Computed values

TiCo2In (Fm-3m) by r2SCAN meta-GGA (remark: doubtful; without LO-TO splitting) => ω_max(Γ) 232 cm^-1
KFeO3 (R3) by DFT (PBEsol) (remark: without LO-TO splitting) => ω_max(Γ) 665 cm^-1
Cd₆S₃Se₂Te (P3m1) by DFT (PBEsol) (remark: without LO-TO splitting) => ω_max(Γ) 285 cm^-1
NiAl (P6₃/mmc) by DFT (PBEsol) (remark: without LO-TO splitting) => ω_max(Γ) 316 cm^-1
Y₃InN (Pm3̄m) by HSE06 hybrid DFT (remark: without LO-TO splitting) => ω_max(Γ) 407 cm^-1
YScGa₂N₄ (C2/m) by MACE-MPA-0 (machine-learned potential) (remark: without LO-TO splitting) => ω_max(Γ) 559 cm^-1
N₂S₃O (Cc), at 8 gigapascals by PBEsol+D3 (remark: without LO-TO splitting) => ω_max(Γ) 1025 cm^-1
HfTi₂CuAu₂Al₃ (Amm2) by DFT (PBEsol) (remark: without LO-TO splitting) => ω_max(Γ) 352 cm^-1
Ge₂Sn₅Si (Cmm2), biaxially strained by +1.5% in the (001) plane by r2SCAN meta-GGA (remark: without LO-TO splitting) => ω_max(Γ) 334 cm^-1
rock-salt PbSe (Fm3̄m) by DFT-LDA (remark: without LO-TO splitting) => ω_max(Γ) 57 cm^-1 [experiment: zone-centre TO phonon 44 cm⁻¹ (300 K)]
HfZr₂PtS₈ (C2/m) by SevenNet-0 (machine-learned potential) (remark: without LO-TO splitting) => ω_max(Γ) 310 cm^-1
BaSr₂Zn (I4/mmm) by r2SCAN meta-GGA (remark: without LO-TO splitting) => ω_max(Γ) 108 cm^-1
In₄GaAsP₄ (Imm2) by PET-OMat-S (machine-learned potential) (remark: without LO-TO splitting) => ω_max(Γ) 327 cm^-1
RaMgPH (P3m1), +1% biaxial strain in the (0001) plane, other dimensions held by r2SCAN meta-GGA (remark: without LO-TO splitting) => ω_max(Γ) 1033 cm^-1
Ti₆Ga₂C (Fm3̄m) by MACE-MPA-0 (machine-learned potential) (remark: without LO-TO splitting) => ω_max(Γ) 518 cm^-1
MnHgSeTe (P3m1) by PET-OMat-S (machine-learned potential) (remark: not the ground state; without LO-TO splitting) => ω_max(Γ) 208 cm^-1
HfTeH2 (R3m) by r2SCAN meta-GGA (remark: without LO-TO splitting) => ω_max(Γ) 1269 cm^-1
Ba₂LaRuO₆ (R3̄), uniaxially strained by +1% along [112̄0] by PET-OMat-S (machine-learned potential) (remark: not the ground state; without LO-TO splitting) => ω_max(Γ) 701 cm^-1
CaCu₄As₂ (R3̄m), applied [0001]–[11̄00] shear of +4.5% by r2SCAN meta-GGA (remark: without LO-TO splitting) => ω_max(Γ) 225 cm^-1
Bi2Te3-type In₂Te₃, uniaxially strained by +2.4% along [0001] by rVV10 (remark: without LO-TO splitting) => ω_max(Γ) 135 cm^-1
InAlPSb (Pmm2) by PET-MAD-S 1.6 (machine-learned potential) (remark: without LO-TO splitting) => ω_max(Γ) 389 cm^-1
SiC (P3m1) by GFN1-xTB (tight binding) (remark: without LO-TO splitting) => ω_max(Γ) 765 cm^-1 [experiment: SiC (3C (zinc blende), F-43m): highest zone-centre phonon 797.5 cm⁻¹ (292 K, FTIR reflectance)]
InGaPSb (R3m), in the unit cell of InAlPSb by r2SCAN meta-GGA (remark: without LO-TO splitting) => ω_max(Γ) 319 cm^-1
Ba₂ZnAl₇ (P4̄m2) by DFT (PBEsol) (remark: without LO-TO splitting) => ω_max(Γ) 342 cm^-1
Co2NiGa (F-43m) by HSE06 hybrid DFT (remark: without LO-TO splitting) => ω_max(Γ) 275 cm^-1
FrTl₂NbS₄ (I4̄2m), uniaxially strained by -0.8% along [110] by r2SCAN meta-GGA (remark: without LO-TO splitting) => ω_max(Γ) 418 cm^-1
Al₂In₂PAs₃ (C2/m), biaxially strained by +2.4% in the (001) plane by r2SCAN meta-GGA (remark: without LO-TO splitting) => ω_max(Γ) 235 cm^-1
Zr4Ta4AgAu3 (I4mm) by DFT (PBEsol) (remark: without LO-TO splitting) => ω_max(Γ) 201 cm^-1
Sr₂RuRhFe₂Si₄ (C222) by DFT (PBEsol) (remark: without LO-TO splitting) => ω_max(Γ) 433 cm^-1
Ni₅Al (Cmmm) by DFT (PBEsol) (remark: without LO-TO splitting) => ω_max(Γ) 343 cm^-1
CoMnO₃ (R3), in the unit cell of CoNbO₃ by DFT (PBEsol) (remark: without LO-TO splitting) => ω_max(Γ) 484 cm^-1
SrMgZnGa₂ (I4̄m2), at 1 gigapascals by HISS (remark: without LO-TO splitting) => ω_max(Γ) 249 cm^-1